formula, space group, system, functional, computed band-gap energy [eV], experimental value
C2H3HgClN, P21/m, -, HSE06+D3(BJ), 0.00, -
tetragonal YC2, #139, (001) in-plane biaxial strain of +2%, rev-vdW-DF2, 0.00, "unstrained YC2 (I4/mmm): band gap = 0 eV (a metal, no gap)"
In2Si2O7, C2/m, -, r2SCAN meta-GGA, 3.63, -
cubic CuPtAgAl, #216, -, SCAN, 0.00, -
monoclinic SrBiF5, #15, -, DD-r2SCANH, 7.93, -
cubic Pd3Zn, #221, (001) in-plane biaxial strain of +0.75%, r2SCAN+rVV10, 0.00, -
orthorhombic Ba2CuO3, #71, -, HSE03, 0.00, -
orthorhombic Al3BP3Sb, #38, -, HSE06 hybrid DFT, 1.36, -
tetragonal MgNiP, #129, -, r2SCAN meta-GGA, 0.00, -
trigonal Ga4P2AsSb, #156, "ε = +2% along [1-100], all other strain components zero", CAM-B3LYP, 2.59, -
NaInSe2, R-3m, -, PBEsol+D3(BJ), 1.01, -
cubic Sr4Ga6O12Te, #217, cell parameters taken from Sr4Al6O12Te, r2SCAN meta-GGA, 2.79, -